According to rigid-ion Morse (force field), akimotoite (MgSiO₃) has an average volume per atom of 9.3 A^3/atom. Experiment gives it a volume of 8.75 Å³/atom (diffraction).
According to DFT-PBEsol, Li₂TaNbO₆ (#148) (uniaxial strain ∥ [0001]: -3.6%, transverse dimensions constant) has a hole effective mass (harmonic mean over directions) of 0.745 m_e, a strain energy Es of 13.07 meV/atom and a uniaxial stress (+ tensile, − compressive) of -10.52 GPa.
At the PET-OMAD-S (machine-learned potential) level, RbLuAg₈Sb₄ (#12) (remark: without LO-TO splitting) shows a highest-frequency Γ mode without LO–TO splitting of 178 cm^-1.
According to HSEsol, a two-dimensional (2D) nanosheet of Ga₂Sb₄Te₉ (remark: doubtful: the step to a band edge, which was taken from another method's bands, may not hold here) has an electron affinity χ of 4.47 eV.
At the PW91 level, Sr2TlAsI2 (P-6m2) (+0.75% biaxial strain in the (0001) plane) shows a calculated lowest direct band-gap energy E_dir of 0.662 eV.
At the DFT-PBEsol level, B₄Al₂Sb₂PN₃ (#6) shows an average volume per atom of 13.5 A^3/atom.
According to DFT-PBE, Li₈PbO₆ (#148) has an electron effective mass of 0.69 m_e.
According to HSE06@PBE, InGaAlP₃ (#44) ((001) in-plane biaxial strain of +2%) has a calculated lowest direct band-gap energy E_dir of 2.124 eV.
According to rigid-ion Morse (force field), TiO₂ (#152) has an average volume per atom of 19.2 A^3/atom. As measured, TiO2 (P42/mnm) has a volume of 10.38 Å³/atom (diffraction).
According to LAK, HfSi₃C₄ (#156) (at 20 GPa) has a calculated VBM–CBM gap of 1.31 eV.
According to DFT-PBE, ZrTi3N4 (C2/m) (+1% biaxial strain in the (010) plane) has a largest Ti–ligand distance in the first coordination shell of 2.274 Å and a relative change in the (010) interplanar spacing of -0.637 %.
At the DFT (LDA) level, WV₃SeTe₇ (#6) ((001) in-plane biaxial strain of +1%) shows a density of states within about 0.4 eV of the Fermi energy of 0.693 states/eV per atom.